Task: estimate the DFT-r2SCAN result for a two-dimensional crystal of WSSe in P-3m1, trigonal (5 monolayers).
Answer: calculated bandgap 0.92 eV
Measurements on WSSe (P3m1) find an optical gap of 1.9 eV (film, 1 layer, 0 K, photoluminescence).